Simulation summary

YInO3 (P63cm) / hybrid DFT (HSE06) / theoretical Eg^dir 3.87 eV / theoretical E_gap with SO coupling 3.57 eV; vs observed: band gap = 3.8 eV (powder, diffuse reflectance edge)
CaCrTeO6 (P-31c) / hybrid DFT (HSE06) / theoretical Eg^dir 2.84 eV / theoretical E_gap with SO coupling 2.78 eV
ordered Cd0.5Zn0.5In2Se2S2 (F-43m) / hybrid DFT (HSE06) / theoretical Eg^dir 1.84 eV
Ga2Zn2CuLiSi6S6 (C2/m) / hybrid DFT (HSE06) / theoretical Eg^dir 1.25 eV
Sn2TiO6 (Pnn2) / hybrid DFT (HSE06) / theoretical Eg^dir 3.70 eV / theoretical E_gap with SO coupling 3.70 eV / density 6.12 g/cm^3 / decomposition energy (negative if stable) 26 meV/atom
VAl2S4 (Pnma) / hybrid DFT (HSE06) / theoretical Eg^dir 2.83 eV
ordered GaSb0.25As0.75 (P3m1) / hybrid DFT (HSE06) / theoretical Eg^dir 0.33 eV / theoretical E_gap with SO coupling 0.10 eV; vs observed: GaSb0.25As0.75 (alloy, F-43m): band gap = 1.08 eV (film, 300 K, photoemission)
AgY4Li3Se2S6 (R-3m) / hybrid DFT (HSE06) / theoretical Eg^dir 2.84 eV / theoretical E_gap with SO coupling 2.54 eV
Ti4GeO10 (I4_1/a) / hybrid DFT (HSE06) / theoretical Eg^dir 4.45 eV
GaCd2CuTe4 (I-42m) / hybrid DFT (HSE06) / theoretical Eg^dir 1.33 eV / theoretical E_gap with SO coupling 1.06 eV
V10Ta3S24 (Cm) / hybrid DFT (HSE06) / theoretical Eg^dir 0.75 eV
GaTl3Te4 (I-42m) / hybrid DFT (HSE06) / theoretical Eg^dir 0.85 eV / theoretical E_gap with SO coupling 0.28 eV
Hf4Rh2MnRb3O14 (P-1) / hybrid DFT (HSE06) / theoretical Eg^dir 3.18 eV
HfBa2O4 (I4/mmm) / hybrid DFT (HSE06) / theoretical Eg^dir 5.05 eV / theoretical E_gap with SO coupling 4.84 eV
BeGd2O4 (Pnma) / hybrid DFT (HSE06) / theoretical Eg^dir 5.35 eV / density 6.77 g/cm^3 / decomposition energy (negative if stable) 26 meV/atom
Cr3Au2O12 (I4_1/a) / r²SCAN+U / theoretical Eg^dir 0.28 eV
ThCo2PrLaSrO8 (P4mm) / hybrid DFT (HSE06) (remark: 4f levels left out) / theoretical Eg^dir 3.18 eV
MgSeO3 (C2/c) / hybrid DFT (HSE06) / theoretical Eg^dir 5.60 eV
Ge(SeO3)2 (Pa-3) / hybrid DFT (HSE06) / theoretical Eg^dir 5.31 eV / theoretical E_gap with SO coupling 5.24 eV; vs observed: Ge(SeO3)2 (P21/c): band gap = 5.27 eV (powder, optical diffuse reflectance)
Pb4O3Br2 (Pbam) / HSE06+D3 / theoretical Eg^dir 2.57 eV / theoretical E_gap with SO coupling 2.51 eV / density 8.06 g/cm^3 / decomposition energy (negative if stable) 58 meV/atom
ZnSbO3F (P-1) / hybrid DFT (HSE06) / theoretical Eg^dir 3.25 eV / theoretical E_gap with SO coupling 3.20 eV
Sn3CaTe4 (I4_132) / hybrid DFT (HSE06) / theoretical Eg^dir 1.01 eV / theoretical E_gap with SO coupling 0.90 eV
Ti3Mg13O14 (Pm-3m) / hybrid DFT (HSE06) / theoretical Eg^dir 1.58 eV
β-chromium(III) arsenate / hybrid DFT (HSE06) / theoretical Eg^dir 4.32 eV / density 4.69 g/cm^3 / decomposition energy (negative if stable) 16 meV/atom
Li16Zn8Al16Se37S2 (P1) / hybrid DFT (HSE06) / theoretical Eg^dir 3.18 eV / theoretical E_gap with SO coupling 3.14 eV
Ag2SiS3 (C2/m) / hybrid DFT (HSE06) / theoretical Eg^dir 2.84 eV / theoretical E_gap with SO coupling 2.46 eV
lead fluoride iodide (P4/nmm) / hybrid DFT (HSE06) / theoretical Eg^dir 2.63 eV / theoretical E_gap with SO coupling 2.21 eV
HfThPb2S6 (P2_1/c) / r²SCANh / theoretical Eg^dir 2.51 eV / density 6.68 g/cm^3 / decomposition energy (negative if stable) 73 meV/atom
Be10Ge3Te16 (P-43n) / hybrid DFT (HSE06) / theoretical Eg^dir 1.25 eV / theoretical E_gap with SO coupling 0.96 eV
HfLi4S4 (Pnma) / hybrid DFT (HSE06) / theoretical Eg^dir 4.62 eV / theoretical E_gap with SO coupling 4.56 eV
ZnCdMg4Te2Se4 (P2_1) / hybrid DFT (HSE06) / theoretical Eg^dir 2.19 eV / theoretical E_gap with SO coupling 2.09 eV
Ca2RbAsI2 (P-3m1) / hybrid DFT (HSE06) / theoretical Eg^dir 2.37 eV